Calculated properties

| Compound | Space group | System | experiment | Method | Remark | Total magnetic moment per atom [μB per atom] |
|---|---|---|---|---|---|---|
| cubic perovskite FeBaO3 | - | +1.2% biaxial strain in the (111) plane | unstrained FeBaO3 (cubic perovskite, Pm-3m): saturation moment per atom = 0.7 μB (powder, in a saturating field, magnetisation) | r²SCAN-L | - | 0.74 |
| In2Ir3CoZr2 | C222 | +3% biaxial strain in the (010) plane | - | DFT-PBEsol | - | 0.07 |
| FeMn3Co4 | Im-3m | - | - | DFT-r2SCAN | - | 2.14 |
| AuV | P4/nmm | at 4 GPa | - | r²SCAN+SOC | - | 0.43 |
| CrTiAg2S4 | P2/m | on the lattice of Na2TiCrS4 | - | optB86b-vdW | - | 0.50 |
| MgFeF6 | R-3 | +0.8% biaxial strain in the (0001) plane | - | DFT-HSE06 | - | 0.50 |
| ordered EuCuSi0.5Ge0.5 | P-6m2 | on the lattice of Ca2Cu2SiGe | - | DFT-r2SCAN | doubtful: it relaxed to a cell whose proportions differ from the given one's by over 8% | 2.22 |
| Ga4Mn | Im-3m | +1% biaxial strain in the (001) plane | - | DFT-r2SCAN | - | 0.00 |
| Co4RhFe | Amm2 | - | - | DFT-PBEsol | - | 1.59 |
| CuCrSi2Te6 | R3 | - | - | HISS | - | 0.50 |
| CoMnB | Ima2 | - | - | PBEsol+SOC | - | 0.96 |
| Fe5HfS6 | P-31m | - | - | AM05+SOC | not the ground state | 0.49 |
| Mn3Co4Si | I4/mmm | - | - | DFT-r2SCAN | - | 1.63 |
| L10 NiMn | P4/mmm | - | - | DFT (LDA) | - | 0.00 |
| MnCu2Sb | Fm-3m | - | - | TM | - | 0.96 |
| Cu2PdFe | P4mm | +1% uniaxial strain along [100] | - | WC | - | 0.78 |